First-principles data

formula, space group, case, theory, remark, E_form [eV/atom], observed
PbSiSn2, Cm, -, vdW-DF-C09, -, 0.22, -
Cd2P3I, C2/c, -, PBEsol, -, -0.29, -
WGeSi, I4mm, -, PET-MAD-S 1.6 (machine-learned potential), -, -0.07, -
In2NCl, Pmn21, "sheet, 1 layer", LDA, doubtful: it includes the strain energy of another functional's geometry, -0.20, -
In4Se3S, Pm, -, r2SCAN+D3(BJ), -, -0.68, -
HfSSe, P3m1, "sheet, 1 layer", PET-MAD-S 1.6+D3(BJ) (machine-learned potential), -, -1.64, -
Ge2RhVTe6, -, sheet, PBE, -, -0.18, -
Hf2Zr3N5, R-3m, -, PET-MAD-S 1.6 (machine-learned potential), -, -1.96, -
Te5Se, C2, -, r2SCAN+rVV10, doubtful: it includes the strain energy of another functional's geometry, 0.00, -
ordered Ga0.6Al0.4As, R3m, -, r2SCAN, doubtful: it includes the strain energy of another functional's geometry, -0.53, -
Sn3TiS4Te4, R3m, -, PBEsol, -, -0.43, -
GaAlSc4Y2N8, P1, -, r2SCAN, -, -1.70, -
AlInAsSb, Pmn21, -, PBE, -, -0.23, -
Ta2PdS4Se2, Cm, -, r2SCAN+rVV10, doubtful: it includes the strain energy of another functional's geometry, -0.94, -
indium gallium aluminum antimonide (InGa2AlSb4), Cm, -, PBE, -, -0.14, -
platinum nickel silicide (PtNiSi), P3m1, -, PET-OMat-S (machine-learned potential), -, -0.53, -
barium monosilicide, Cmcm, -, LDA, -, -0.58, "formation enthalpy -100 kJ/mol (give or take 0.03, by Knudsen effusion)"
delafossite copper scandium oxide, R-3m, -, PBEsol, -, -2.43, -
wurtzite gallium arsenide, -, -, LDA, doubtful: it includes the strain energy of another functional's geometry, -0.31, GaAs (F-43m): formation enthalpy -71 kJ/mol (298 K)
Hf3S4Se2, Cm, -, LDA, doubtful: it includes the strain energy of another functional's geometry, -1.57, -
molybdenum chromium boride (MoCr3B4), Amm2, -, PBE, doubtful: it includes the strain energy of another functional's geometry, -0.48, -
V2ScN2Br, P-6m2, -, SevenNet-l3i5 (machine-learned potential), -, -0.87, -
Ga2In2Se3S, -, sheet, PBE+D4, doubtful: it includes the strain energy of another functional's geometry, -0.44, -
rucklidgeite (PbBi2Te4), R-3m, -, PBE, doubtful: it includes the strain energy of another functional's geometry, -0.30, formation enthalpy -0.2495 eV/atom (298 K)